First-principles data

monoclinic Rb2CaCe2Se6 [No. 12] was studied in r²SCAN+SOC, where its E_g (r2SCAN+SOC) equals 1.16 eV.
Within r²SCAN+SOC, cubic TaIrCuGa [No. 216] is found to have an E_g (r2SCAN+SOC) of 0.53 eV.
ZnSbI [Cmcm] was studied in r²SCAN+SOC, where its E_g (r2SCAN+SOC) equals 0.73 eV.
C16H8F6O6S2 [P-1] was studied in r²SCAN+SOC, where its E_g (r2SCAN+SOC) equals 1.97 eV.
TiFeRhAl [F-43m] was studied in r²SCAN+SOC, where its E_g (r2SCAN+SOC) equals 0.37 eV.
Within r²SCAN+SOC, monoclinic RbAlBP2O8(OH) [No. 14] is found to have an E_g (r2SCAN+SOC) of 6.08 eV.
Within r²SCAN+SOC, cubic Ba3P2 [No. 206] is found to have an E_g (r2SCAN+SOC) of 1.25 eV.
Ba4PtTi3O12 [P3m1] was studied in r²SCAN+SOC, where its E_g (r2SCAN+SOC) equals 1.23 eV.
tetragonal Ca8AuAs5 [No. 82] was studied in r²SCAN+SOC, where its E_g (r2SCAN+SOC) equals 0.89 eV.
Within r²SCAN+SOC, tetragonal Rb2KHfOF5 [No. 107] is found to have an E_g (r2SCAN+SOC) of 5.08 eV.
Within r²SCAN+SOC, monoclinic Rb2LiLa(BO3)2 [No. 14] is found to have an E_g (r2SCAN+SOC) of 4.75 eV.
Within r²SCAN+SOC, C18H26N4O12Zn [P-1] is found to have an E_g (r2SCAN+SOC) of 3.13 eV.
Within r²SCAN+SOC, LiPO3 [P21/c] is found to have an E_g (r2SCAN+SOC) of 6.45 eV.
Within r²SCAN+SOC, monoclinic Tl2Au2P2Se6 [No. 12] is found to have an E_g (r2SCAN+SOC) of 1.10 eV.
Within r²SCAN+SOC, monoclinic Cs5KH6 [No. 12] is found to have an E_g (r2SCAN+SOC) of 2.70 eV.
C9H13NO3 [P-1] was studied in r²SCAN+SOC, where its E_g (r2SCAN+SOC) equals 4.90 eV.
Within r²SCAN+SOC, orthorhombic SrTeS3 [No. 19] is found to have an E_g (r2SCAN+SOC) of 1.53 eV.
SrPb3Se4 [I4/mmm] was studied in r²SCAN+SOC, where its E_g (r2SCAN+SOC) equals 0.23 eV.
Within r²SCAN+SOC, tetragonal LaAgSbF [No. 129] is found to have an E_g (r2SCAN+SOC) of 0.00 eV.
Within r²SCAN+SOC, monoclinic K2Hg2(SO3)Cl4 [No. 11] is found to have an E_g (r2SCAN+SOC) of 2.70 eV.
Within r²SCAN+SOC, tetragonal Na2AuH5 [No. 107] is found to have an E_g (r2SCAN+SOC) of 1.20 eV.
Within r²SCAN+SOC, tetragonal Y2Ge2O7 [No. 96] is found to have an E_g (r2SCAN+SOC) of 4.69 eV.
Within r²SCAN+SOC, Ca2CuO2Br [R-3m] is found to have an E_g (r2SCAN+SOC) of 3.08 eV.
Within r²SCAN+SOC, rhombohedral KBO2 [No. 167] is found to have an E_g (r2SCAN+SOC) of 4.80 eV.
Measurements on CsK2Sb (Fm-3m) find a band gap of 1.0 eV (cubic, AlCu2Mn type, p-type). cubic CsK2Sb [No. 225] was studied in r²SCAN+SOC, where its E_g (r2SCAN+SOC) equals 1.60 eV.
Within r²SCAN+SOC, cubic K2HgPo [No. 225] is found to have an E_g (r2SCAN+SOC) of 1.32 eV.
NaLu(SO4)2 [P21/m] was studied in r²SCAN+SOC, where its E_g (r2SCAN+SOC) equals 6.63 eV.
Mg2V2O7 [P-1] was studied in r²SCAN+SOC, where its E_g (r2SCAN+SOC) equals 3.11 eV.
Within r²SCAN+SOC, tetragonal Hf2FePdBi2 [No. 122] is found to have an E_g (r2SCAN+SOC) of 0.79 eV.
Within r²SCAN+SOC, cubic Na6GeI8 [No. 225] is found to have an E_g (r2SCAN+SOC) of 3.06 eV.
In experiments on Sr2YTaO6 (P21/c), the optical gap is 4.7 eV (at room temperature, from the onset of optical absorption). Within r²SCAN+SOC, double perovskite Sr2YTaO6 is found to have an E_g (r2SCAN+SOC) of 4.38 eV.
Within r²SCAN+SOC, tetragonal Fr2AuBr7 [No. 139] is found to have an E_g (r2SCAN+SOC) of 1.30 eV.